hexagonal Gd₂O₃ (No. 164) / PBEsol / volume per atom 13.9 Å³ per atom; vs experiment: Gd2O3 (Ia-3): volume = 15.70 Å³/atom (diffraction)
Hg₄ZnS₂Te₃ (No. 160) / PET-OMat-S (machine-learned potential) / volume per atom 31.4 Å³ per atom
Ba₂AgO₆I (No. 225) / PBE / volume per atom 15.9 Å³ per atom
Pb₂SnTiO₆ (lead tin titanium oxide) (No. 99) / PBEsol / volume per atom 13.2 Å³ per atom
Ba₃WSe₆ (barium tungsten selenide) (No. 225) / PET-MAD-S 1.6 (machine-learned potential) / volume per atom 32.8 Å³ per atom
ordered In₀.₅Ga₀.₅N (No. 156), P3m1 site ordering, fraction of unlike pairs = 12% / GFN1-xTB (tight binding) / volume per atom 14.9 Å³ per atom
Hg₄S₂SeTe (No. 156), P3m1 site ordering, fraction of unlike pairs = 10% / Stillinger-Weber (force field) / volume per atom 27.7 Å³ per atom
RuPC (No. 25) / PBE / volume per atom 11.8 Å³ per atom
rock-salt YAs (Fm-3m) / SevenNet-0 (machine-learned potential) / volume per atom 25.0 Å³ per atom; vs experiment: volume = 24.21 Å³/atom (diffraction)
PbGe (lead germanide) (No. 216), +1.5% biaxial strain parallel to (110) / PBE / volume per atom 33.9 Å³ per atom
tetragonal BaFe₂As₂, -1.5% biaxial strain parallel to (110) / PBE (remark: doubtful) / volume per atom 19.5 Å³ per atom; vs experiment: unstrained BaFe2As2 (I4/mmm): volume = 20.43 Å³/atom (293 K, diffraction)
wurtzite SiGe (P63mc) / GFN1-xTB (tight binding) / volume per atom 23.2 Å³ per atom
CsRbZrCl₆ (cesium rubidium zirconium chloride) (No. 216) / PET-OMAD-S (machine-learned potential) / volume per atom 29.8 Å³ per atom
Sn3SSe2 (P-3m1) / PBE / volume per atom 26.9 Å³ per atom
B2 TiZn (No. 221) / PBE / volume per atom 15.6 Å³ per atom
Zn₂MnGe₂ (zinc manganese germanide) (No. 44) / PBEsol / volume per atom 16.7 Å³ per atom
Li-Ca-Sn compound LiCaSn (No. 194) / PBEsol / volume per atom 25.8 Å³ per atom
Cd2OS (P3m1), +1.2% biaxial strain in the (0001) plane / rev-vdW-DF2 / volume per atom 21.4 Å³ per atom
Y4AsO4Cl (P2/m) / r2SCAN / volume per atom 17.2 Å³ per atom
HfNiGe₂Si₂ (No. 22), external pressure of 1.5 GPa / PBE / volume per atom 15.5 Å³ per atom
Cd4SeTe3 (Pmm2), -1.5% biaxial strain in the (100) plane / r2SCAN / volume per atom 33.0 Å³ per atom
Mg₆ZnS₇ (magnesium zinc sulfide) (No. 166), -1.5% uniaxial deformation along [0001] / MACE-MPA-0 (machine-learned potential) / volume per atom 17.4 Å³ per atom
In6P5As (C222), +3% biaxial strain in the (001) plane / PBEsol / volume per atom 26.4 Å³ per atom
Sc-Mo-Ga compound ScMoGa₂ (No. 25), -1% biaxial strain parallel to (001) / PBE / volume per atom 17.2 Å³ per atom